compound	symmetry	measured	functional	average volume per atom [Å^3/atom]
TlGaSSe	P3m1	-	DFT (LDA)	24.6
MnFe<sub>2</sub>Pd<sub>3</sub>Ni<sub>6</sub>	Pm	-	DFT-PBEsol	11.9
zinc-blende GaAs	F-43m	volume = 22.59 Å³/atom (diffraction)	DFT-PBE	23.7
Sn<sub>2</sub>ZnO<sub>3</sub>	P2<sub>1</sub>/m	-	PBE+D3	17.7